InAuPtSn [P3m1] by PBEsol → formation energy -0.39 eV per atom
Ta3ZrC4 [Pm-3m, #221] by r²SCAN (remark: doubtful: it includes the strain energy of another functional's geometry) → formation energy -0.82 eV per atom
Al3InN2As2 [P-4m2, #115] by PET-OMAD-S (machine-learned potential) → formation energy -0.54 eV per atom
Mg2Si [Fm-3m] by PET-OMat-S (machine-learned potential) → formation energy -0.15 eV per atom [expt.: formation enthalpy -63.59 kJ/mol (cubic)]
AlScAs2 [P-4m2, #115] by PET-MAD-S 1.6 (machine-learned potential) → formation energy -0.79 eV per atom
AlIn2N2Sb [I-4m2, #119] by PET-MAD-S 1.6 (machine-learned potential) → formation energy -0.34 eV per atom
In2PSb [R3m, #160] by PET-OMAD-S (machine-learned potential) → formation energy -0.09 eV per atom
Ca3BaS4 [Pm-3m, #221] by PBEsol → formation energy -2.09 eV per atom
Mg2PI [R-3m, #166] by LDA → formation energy -0.93 eV per atom
KCs3Br4 [Pm-3m, #221] by PBEsol → formation energy -1.87 eV per atom
MoWGe2Si2 [P4/mmm, #123] by r²SCAN → formation energy -0.17 eV per atom
Al2AsSb [P-4m2, #115] by PBE → formation energy -0.32 eV per atom
GaRe3 [Pm-3n, #223] by r²SCAN → formation energy 0.23 eV per atom
CdK4As2 [R-3m, #166] by PET-MAD-S 1.6 (machine-learned potential) → formation energy -0.57 eV per atom
ZrWAlC [P63mc] by PBEsol → formation energy -0.43 eV per atom
TiVSi2 [P4/mmm] by MACE-MPA-0 (machine-learned potential) → formation energy -0.23 eV per atom
B32 ZnLi by PBE → formation energy -0.21 eV per atom
Zn3Ga2 [R-3m] by PBEsol → formation energy 0.11 eV per atom
Pb2Cr [P6222, #180] by PBEsol → formation energy 0.59 eV per atom
InGaAl2N4 [I-4] by PET-MAD-S 1.6 (machine-learned potential) → formation energy -0.99 eV per atom
α-molybdenum diboride by r²SCAN → formation energy -0.27 eV per atom [expt.: formation enthalpy -96.3 kJ/mol (hexagonal, 298 K)]
zinc-blende boron monophosphide [F-43m, #216] by PBEsol+D3(BJ) → formation energy -0.45 eV per atom [expt.: formation enthalpy -0.598 eV per atom (give or take 0.024, from β-rhombohedral boron and white phosphorus, at 298 K, by fluorine combustion calorimetry)]
rock-salt scandium monobismuthide by LDA → formation energy -0.79 eV per atom
breithauptite (NiSb) [P63/mmc] by r²SCAN → formation energy -0.25 eV per atom [expt.: formation enthalpy -66.2 kJ/mol (γ)]